Computed values

α-PbO by HSE06 => calculated band gap 2.02 eV [experiment: band gap = 1.94 eV (an indirect gap, at 300 K, by optical absorption, on a single crystal)]
palladium nickel germanide PdNi₃Ge₄ (Pm, #6), -1% uniaxial strain along [100] by PBEsol => calculated band gap 0.00 eV
titanium cobalt nickel silicide TiCoNiSi₆ (Imm2, #44) by PBEsol => calculated band gap 0.00 eV
Ta₃Nb₃AsP₅ (Cm, #8), -2.4% uniaxial strain along [001] by PBE => calculated band gap 0.00 eV
InGa2AlSe6 (R3), -3% uniaxial strain along [0001], other dimensions held by optB88-vdW => calculated band gap 0.00 eV
ordered GaSe₀.₅S₀.₅ (P3m1, #156) by HSE06 => calculated band gap 2.02 eV
CsRbAuInCl6 (F-43m), on the lattice of CsRbAgInCl6 by LDA => calculated band gap 0.00 eV
sodium lithium magnesium fluoride NaLiMg₂F₆ (Amm2, #38) by LDA => calculated band gap 6.90 eV
GaAl₂B₂As₅ (Imm2, #44), -3% uniaxial strain along [100], other dimensions held by HSE06 => calculated band gap 0.99 eV
cubic TlBr (Pm-3m, #221) by GW (G0W0@PBE) => calculated band gap 3.12 eV [experiment: band gap = 2.68 eV (CsCl type, indirect)]
wurtzite MgTe, at 1.5 GPa by HSE06 => calculated band gap 3.33 eV [experiment: MgTe (β, wurtzite, P63mc) at ambient pressure: band gap = 3.49 eV (direct)]
indium gallium aluminum antimonide InGaAlSb₃ (P3m1, #156) by SCAN => calculated band gap 0.00 eV
lanthanum scandium indium oxide La₂ScInO₆ (P2₁/c, #14), -2.4% biaxial strain in the (001) plane by vdW-DF-C09 => calculated band gap 4.35 eV
AlN (F-43m), +1.6% biaxial strain in the (001) plane by HSE06 => calculated band gap 4.35 eV [experiment: unstrained AlN (zinc blende, F-43m): band gap = 5.34 eV (indirect)]
Cu₂ZnGeSe₄ (I-4, #82), -1% uniaxial strain along [110] by PBEsol => calculated band gap 0.00 eV [experiment: unstrained Cu2ZnGeSe4 (I-4): band gap = 1.38 eV (powder, diffuse reflectance)]
Zn₆S₃Se₂Te (P3m1, #156) by HSE03 => calculated band gap 1.00 eV